| Formula | Symmetry | System | Functional | Remark | Result | lab value |
|---|---|---|---|---|---|---|
| PtSeTeZn | P4/mmm | uniaxial [110] strain of +2.4%, laterally clamped | r2SCAN meta-GGA | - | density of electronic states g(E) within roughly 0.2 eV on either side of the Fermi level 0.291 states/eV per atom; mean magnitude of the group velocity on the Fermi surface 10.86 10⁵ m/s; σ_uniaxial (tensile > 0) 4.272 GPa | - |
| Sn2SSe3 | P-3m1 | - | PBE+D3(BJ) | - | atomic volume 24 Å^3/atom | - |
| Cl3Zr | P63/mcm | (11-20) biaxial strain, ε = -1% | PBE+D3(BJ) | - | atomic volume 26 Å^3/atom | unstrained Cl3Zr (C2/m): volume = 40.84 Å³/atom (diffraction) |
| Mg2O4Si | P-3m1 | (10-10) biaxial strain, ε = +1.5% | PET-OMat-S+D3(BJ) (machine-learned potential) | without LO-TO splitting | highest Γ-point phonon frequency 938 cm-1 | unstrained Mg2O4Si (spinel, Fd-3m): highest zone-centre phonon = 837 cm⁻¹ (powder, micro-Raman) |
| Al2PAs | Cm | +1.6% biaxial strain in the (001) plane | DFT-LDA | - | calculated band-gap energy 1.3 eV | - |
| As4B8NSb3 | P3m1 | - | DFT (PBEsol) | - | mass density 5.534 g cm⁻³; nearest-neighbor distance averaged over all atoms 2.033 Å; a-axis length 3.428 Å; unit-cell parameter c 22.57 Å; d_avg (B site to first-shell neighbours) 2.098 Å | - |
| Cr2NbP4Ti | Pm | at 6 GPa | DFT (PBE) | - | a-axis length 5.775 Å; cell length b 3.390 Å; unit-cell parameter c 6.150 Å; mass density 5.351 g cm⁻³; nearest-neighbor distance averaged over all atoms 2.376 Å; ⟨dNN⟩ (Ti site, 6-fold coordination) 2.442 Å | - |
| ordered Hg0.5Zn0.5Se | R3m | - | PET-OMat-S (machine-learned potential) | - | lowest zone-center optical phonon frequency (negative if imaginary) 33.59 cm-1 | - |
| hcp Re | P63/mmc | at 10 GPa | r2SCAN meta-GGA | - | calculated band-gap energy 0.0 eV | Re (P63/mmc) at ambient pressure: band gap = 0 eV (a metal, no gap) |
| ordered Sn0.5Si0.5O2 | Cmmm | (001) biaxial strain, ε = -3% | r2SCAN meta-GGA | - | atomic volume 9 Å^3/atom | - |
| ZrVC2 | C2/m | - | r2SCAN meta-GGA | - | a-axis length 10.42 Å; cell length b 3.152 Å; unit-cell parameter c 5.440 Å; mass density 6.269 g cm⁻³; nearest-neighbor distance averaged over all atoms 2.180 Å; interaxial angle β in the conventional cell 99.69 degrees | - |
| rutile HfO2 | - | - | rSCAN | - | calculated Eg (direct) 4.521 eV | HfO2 (monoclinic, P21/c): smallest direct gap = 5.61 eV (powder, 300 K, diffuse reflectance) |
| H4Na2Pt | I4/mmm | (100) biaxial strain, ε = +1.5% | PET-OMAD-S (machine-learned potential) | - | atomic volume 13 Å^3/atom | unstrained H4Na2Pt (I4/mmm): volume = 13.49 Å³/atom (diffraction) |
| Li2Nb4O11 | C2/m | - | r2SCAN+rVV10 | - | formation energy -2.8 eV per atom | - |
| GdPtTl | Pnma | - | PBE+U | - | formation energy -0.7 eV per atom | - |
| Ge2IrPt | Pmc21 | (010) biaxial strain, ε = -2.4% | MACE-MPA-0 (machine-learned potential) | - | strain energy per atom 15.62 meV per atom; direction-averaged in-plane stress σip (positive for tension) -6.594 GPa | - |
| La6LuNi3 | P63mc | - | DFT (PBE) | - | formation energy -0.2 eV per atom | - |
| HfN4Ta3 | P4/mmm | - | DFT (PBE) | - | atomic volume 11 Å^3/atom | - |
| PdIr | P-3m1 | - | MACE-MPA-0 (machine-learned potential) | - | atomic volume 15 Å^3/atom | - |
| ordered Si1.5Ge0.5C | Cm | - | r2SCAN meta-GGA | - | atomic volume 13 Å^3/atom | - |
| BiNbO6Sr2 | P4/mmm | - | DFT (PBE) | - | mass density 6.111 g cm⁻³; nearest-neighbor distance averaged over all atoms 2.245 Å; a-axis length 4.278 Å; unit-cell parameter c 8.508 Å; ⟨dNN⟩ (Bi site, 6-fold coordination) 2.204 Å | - |
| AsGa3N2 | Imm2 | - | DFT (PBEsol) | - | density of electronic states g(E) within roughly 0.2 eV on either side of the Fermi level 0.056 states/eV per atom | - |
| Sb2Se2Te | R-3m | (0001) biaxial strain, ε = +3% | DFT-LDA | - | atomic volume 28 Å^3/atom | unstrained Sb2Se2Te (R3m): volume = 28.79 Å³/atom (diffraction) |
| N2NbRu | P4/mmm | - | DFT-LDA | doubtful: it includes the strain energy of another functional's geometry | formation energy -0.5 eV per atom | - |
| TaNbN2 | P-6 | - | DFT (PBEsol) | - | formation energy -1.4 eV per atom | - |
| GePSbZn | I212121 | - | SevenNet-l3i5 (machine-learned potential) | without LO-TO splitting | highest Γ-point phonon frequency 301 cm-1 | - |
| rutile TiO2 | P42/mnm | - | GFN1-xTB (tight binding) | - | me* 1.15 m₀ | TiO2 (anatase, I41/amd): electron mass = 1 m_e (single crystal) |
| Ni3O6Te | R3 | (0001) biaxial strain, ε = -1% | DFT (PBEsol) | doubtful: the gap is so narrow that the bands may be inverted | directional harmonic mean hole mass ⟨1/mh*⟩⁻¹ 2.514 m₀ | - |
| ReS6Se2V3 | P3m1 | - | vdW-DF | - | magnetic moment per atom 0.2 μ_B/atom | - |
| fluorite-type SrCl2 | Fm-3m | +1% biaxial strain in the (001) plane | HSE06+D3(BJ)-ATM | - | calculated band-gap energy 6.6 eV | unstrained SrCl2 (Fm-3m): band gap = 7.5 eV |
| NaCl-type LaSe | - | - | DFT (PBE) | without LO-TO splitting | highest Γ-point phonon frequency 177 cm-1 | - |
| Co2PtRh | P3m1 | - | DFT (PBE) | - | density of electronic states g(E) within roughly 0.2 eV on either side of the Fermi level 1.086 states/eV per atom; spin polarisation near the Fermi level -28.95 %; maximum local spin moment 1.972 Bohr magnetons | - |